trigonal Sn$_{2}$Mn$_{4}$CN (No. 164) / GGA-PBEsol / average volume per atom 12.1 A^3/atom
orthorhombic ordered InP$_{0.25}$As$_{0.75}$ (No. 35), +3.6% biaxial strain parallel to (100) / LDA / average volume per atom 28.2 A^3/atom
3C-SiC (No. 216) / SevenNet-l3i5 (machine-learned potential) / average volume per atom 10.5 A^3/atom; vs measured: volume = 10.35 Å³/atom (diffraction)
rhombohedral Sb (R-3m) / PBE+D3(BJ) / average volume per atom 29.8 A^3/atom; vs measured: volume = 30.14 Å³/atom (diffraction)
orthorhombic GaLiSiO$_{4}$ (No. 24), P = 3 GPa / PET-MAD-S 1.6 (machine-learned potential) / average volume per atom 10.3 A^3/atom; vs measured: GaLiSiO4 (R3) at ambient pressure: volume = 11.64 Å³/atom (diffraction)
monoclinic ordered Sn$_{0.25}$Si$_{0.75}$O$_{2}$ (No. 12), -1% biaxial strain parallel to (010) / rigid-ion Morse (force field) / average volume per atom 9.1 A^3/atom
cubic TiSnSr$_{2}$O$_{6}$ (No. 225), P = 15 GPa / PET-OMat-S (machine-learned potential) / average volume per atom 12.1 A^3/atom
VNbCN (P-6m2) / PET-MAD-S 1.6 (machine-learned potential) / average volume per atom 11.7 A^3/atom
monoclinic GaInS$_{3}$ (No. 12), +1% biaxial strain parallel to (100) / GGA-PBE / average volume per atom 22.6 A^3/atom
monoclinic SbSe$_{2}$ (No. 15) / PET-MAD-S 1.6 (machine-learned potential) / average volume per atom 28.7 A^3/atom
trigonal SnVSe$_{2}$S$_{2}$ (No. 156), uniaxially strained by -4.5% along [1$\bar{1}$00] / PBE+D3(BJ) / average volume per atom 20.7 A^3/atom
Re2STe3 (P3m1, #156) / rVV10 / average volume per atom 24.4 A^3/atom